{"compound": "hexagonal close-packed palladium", "system": "+1% biaxial strain in the (10-10) plane", "method": "GFN1-xTB (tight binding)", "remark": "without LO-TO splitting", "highest zone-center phonon [cm-1]": 175}
{"compound": "cubic boron nitride", "space_group": "F-43m", "system": "-1.2% uniaxial strain along [110]", "method": "non-SCC DFTB (tight binding)", "remark": "without LO-TO splitting", "highest zone-center phonon [cm-1]": 922, "observed": "unstrained BN (F-43m): highest zone-centre phonon 1054 cm⁻¹"}
{"compound": "LaTiO2Se", "space_group": "P4/mmm", "system": "on the lattice of LaTiO2S", "method": "SCAN", "density of states within about 0.2 eV of the Fermi level [states/eV per atom]": 0.341}
{"compound": "Zr3S2Se4", "space_group": "C2/m", "method": "PBE+D3(BJ)", "formation energy [eV/atom]": -1.45}
{"compound": "monoclinic ordered Ta0.5Nb0.5C", "space_group": "Cm", "method": "TPSS", "density of states within about 0.4 eV of the Fermi level [states/eV per atom]": 0.332}
{"compound": "SrPbTi2O6", "space_group": "P4mm", "method": "GGA-PBE", "formation energy [eV/atom]": -2.74}
{"compound": "Al2Se2Te", "space_group": "R-3m", "method": "DFT-LDA", "remark": "doubtful: it includes the strain energy of another functional's geometry", "formation energy [eV/atom]": -0.64}
{"compound": "monoclinic CdPtHf4", "space_group": "C2/m", "method": "SevenNet-l3i5 (machine-learned potential)", "remark": "doubtful: it relaxed to a cell whose proportions differ from the given one's by over 8%", "volume [Å³/atom]": 20.8}
{"compound": "tetragonal HgCs2GeBr6", "space_group": "P4/mmm", "system": "-3% biaxial strain in the (001) plane", "method": "SevenNet-l3i5 (machine-learned potential)", "volume [Å³/atom]": 35.1}
{"compound": "CdSnHg2Se4", "space_group": "Pmmm", "system": "on the lattice of CdSnHg2S4", "method": "GGA-PBEsol", "density of states within about 0.2 eV of the Fermi level [states/eV per atom]": 0.198}
{"compound": "monoclinic Ge4SSe2Te", "space_group": "Cm", "method": "rVV10", "volume [Å³/atom]": 25.7}
{"compound": "hexagonal NiCo3", "space_group": "P-6m2", "method": "PET-OMat-S (machine-learned potential)", "energy relative to the P2/m structure [meV/atom]": 2.21}